According to r2SCAN meta-GGA, titanium oxide (Ti6O) (P-31m) (ε_[0001] = -1%, uniaxial) has a volume per atom of 15.1 A^3/atom. As measured, unstrained Ti6O (P-31m) has a volume of 15.43 Å³/atom (diffraction). According to MACE-MPA-0 (machine-learned potential), Zr2MnIr2CoAl2 (P-4m2) has a volume per atom of 15.4 A^3/atom. At the MACE-MPA-0 (machine-learned potential) level, Ni3AgSn3 (Cm) shows a volume per atom of 17.7 A^3/atom. According to HSE06 hybrid DFT, barium zinc oxide (BaZn2O3) (Immm) has a volume per atom of 13.3 A^3/atom. According to r2SCAN+rVV10, Ga2B2N3As (Imm2) has a volume per atom of 12.0 A^3/atom. According to r2SCAN meta-GGA, Co3Ag3Sn2 (P-4m2) (remark: doubtful) has a volume per atom of 16.2 A^3/atom. At the HSE06 hybrid DFT level, potassium aluminum telluride (KAlTe2) (P42/m) (ε_biax = -1.5% in the (001) plane) shows a volume per atom of 48.4 A^3/atom. At the r2SCAN meta-GGA level, Hf5C4O (R-3m) (-1% uniaxial strain along [11-20]) shows a volume per atom of 12.3 A^3/atom.